Calculated properties

DFT (PBEsol) predicts that a neutral chlorine monovacancy (V_{Cl}) in CsScCdCl₆ (space group P312) (27-atom supercell, referenced to the pure elements) has a defect formation energy of 3.6 eV.
optB88-vdW predicts that the Zr₄RuRh (101) surface (space group P4/mmm) (film thickness 6.2 Å) has a workfunction of 3.2 eV.
PBEsol+U predicts that the CoVO₄ (001) surface (space group C2/m) (film thickness 11.8 Å) has a conduction band minimum below the vacuum level of 5.3 eV.
MACE-MPA-0 (machine-learned potential) gives a platinum-for-iridium substitution (Pt_{Ir}) (next to 4 Ir, 6 Ta and 2 W) in Ta₃WIr₄ (space group Pmmm) (1 in every 16 substituted) an energy of substitution of -0.2 eV.
DFT (r2SCAN) predicts that the CsPbTlCl₆ (112̄0) surface (space group P312) (film thickness 7.2 Å) has an average nearest-neighbor distance of 2.639 Å, a vertical distance between the film's topmost and bottommost nuclei of 6.426 Å and a separation of the closest pair of atoms of 2.417 Å.
DFT (r2SCAN) gives a strontium-for-barium substitution (Sr_{Ba}) in BaIn₄Ga₃ (space group P4/mmm) (1 in every 4 substituted) a density of states within about 0.4 eV of the Fermi energy of 0.311 states/eV per atom.
DFT (PBEsol) gives La₆PtSe₅ (space group C2/m) a density of states within about 0.4 eV of the Fermi energy of 0.586 states/eV per atom.
rev-vdW-DF2 predicts that a lead-for-bismuth substitution (Pb_{Bi}) in Ba₂Bi (space group I4/mmm) (1 in every 10 substituted) (remark: doubtful: the average over energy may be far from the value at the Fermi level itself, and can even change the other way) has a density of states within about 0.4 eV of the Fermi energy of 0.571 states/eV per atom.
DFT (r2SCAN) gives a gold-for-zinc substitution (Au_{Zn}) (site 3 of 6) in Zn₆SeTe₅ (space group Cm) (1 in every 18 substituted) an a-axis lattice constant of 15.89 Å, a b-axis length of 4.243 Å, a lattice parameter c of 10.22 Å, an average bond length at the dopant site (4 nearest neighbors) of 2.679 Å and a per-atom volume change ΔV/V_0 of 0.231 %.
LDA+U gives HfTiV₂O₈ (space group Pm) a highest spin magnetic moment among all atomic sites of 1.033 Bohr magnetons.
OFR2 gives ZrMoSi₄C₆ (space group Pmm2) a density of states within about 0.4 eV of the Fermi energy of 0.193 states/eV per atom.
DFT (PBEsol) predicts that Zn substituting for Cu in Rb2Cu2TiS4 (space group P42/mcm) (1 in 8) (remark: doubtful: the moment doesn't fit the electron count, so bands are partly filled on this k-mesh) has a net spin magnetic moment per cell of 0.778 Bohr magnetons and a highest spin magnetic moment among all atomic sites of 0.218 Bohr magnetons.
DFT (r2SCAN) gives the IrNiCu₂ (110) surface (space group P4mm) (film thickness 3.7 Å) a γ_surf of 2.3 J m-2.
MS-B86bl predicts that Ba3Au2In7 (space group R-3m) has a density of states within about 0.4 eV of the Fermi energy of 0.482 states/eV per atom.
PET-OMat-S (machine-learned potential) gives a lithium-for-zinc substitution (Li_{Zn}) in Y₅Zn₂Bi (space group I4/mcm) (1 in every 8 substituted) an energy of substitution of 1.2 eV.
MS1 predicts that Sb₂SeTe₂ (space group P1̄) (remark: doubtful: the gap is so narrow that the bands may be crossed or inverted) has a computed direct band gap of 0.133 eV. Experiment gives Sb2SeTe2 (alloy, R-3m) a band gap of 0.42 eV (98 K, FTIR).